Calculated properties

DFT-HSE06 run on cesium lead fluoride (CsPbF3) (space group R3c) finished: theoretical band gap = 4.74 eV
DFT-HSE06 run on Mn2MgSb2 (space group P-3m1) finished: theoretical band gap = 0.96 eV
DFT-HSE06 run on α-PbO2-type tin dioxide (space group Pbcn) finished: theoretical band gap = 3.21 eV; vs measured: SnO2 (Pbcn): band gap 3.74 eV (film, optical transmission)
DFT-HSE06 run on AgKSe (space group P4/nmm) finished: theoretical band gap = 1.37 eV
HSE06 with spin-orbit coupling run on Cd5Se4I2 (space group P-4m2) finished: theoretical band gap = 1.66 eV
HSE06+D3 run on CsSbO2 (space group C2/c) finished: theoretical band gap = 3.48 eV
DFT-r2SCAN run on Al2ZnAs4 (space group Pna2_1) finished: theoretical band gap = 1.53 eV
DD-r2SCANH with spin-orbit coupling run on BePb2O3 (space group R32) finished: theoretical band gap = 4.33 eV
DFT-HSE06 run on AgPb4Te4I (space group I4/m) finished: theoretical band gap = 1.24 eV
DFT-r2SCAN run on PtCs2P2 (space group Pmma) finished: theoretical band gap = 1.12 eV
DFT-PBE run on Li3Ga8 (space group Immm) finished: theoretical band gap = 0.00 eV
DFT-HSE06 run on SrCaPb (space group Pnma) finished: theoretical band gap = 0.62 eV